[GGA-PBEsol] Ir2Cu3 intermetallic [R-3m]: DOS near EF (about ±0.2 eV) = 0.637 states/eV per atom, G_VRH = 111.8 GPa, VRH Young's modulus = 289.9 GPa, C11 = 458.9 GPa, C12 = 163.3 GPa, C13 = 133.7 GPa
[BLYP] indium gallium aluminum phosphide In4Ga3AlP8 [Pm], V_In (q = 0) (site 1 of 4), 32-atom cell (remark: doubtful): net spin magnetic moment per cell = 0.993 μB
[r²SCAN] (110) Ru4GeSi3 surface [P4/mmm], 4.1 Å film: DOS near EF (about ±0.2 eV) = 0.657 states/eV per atom
[r²SCAN] cesium mercury tin sulfide Cs2Hg3Sn2S8 [P-1]: cell parameter a = 6.866 angstrom, b lattice parameter = 8.031 angstrom, unit-cell edge length c = 9.337 angstrom, crystallographic density Dx = 4.942 g/cm3, mean nearest-neighbor separation = 2.561 angstrom, average distance d_avg from Cs to the 9 nearest atoms = 3.822 angstrom [experiment: a = 6.803 Å (on the paper's own axes), density 5.207 g/cm³ (triclinic, X-ray)]
[r²SCAN] dimolybdenum carbide (Mo2C) [P-31m], Re_Mo, 1 in 18: cell parameter a = 5.208 angstrom, unit-cell edge length c = 4.752 angstrom, ⟨d⟩ from the doped site to its 3 NNs = 2.079 angstrom, relative change in mean atomic volume = -0.287 %
[HSE] potassium ruthenium oxide KRuO3 [P2_1/c]: formation enthalpy = -1.3 eV atom⁻¹
[GGA-PBEsol] Rh2O3(II)-type Fe2O3 [Pbcn], (100) surface, 10.3 Å film (remark: doubtful): specific surface energy = 1.0 J m-2 [experiment: Fe2O3 (R-3c): mean surface energy 1.357 J/m²]
[HSE] CaPtPdGa2 intermetallic [P4/nmm], (100) face, 8.2 Å film: DOS near EF (about ±0.2 eV) = 0.354 states/eV per atom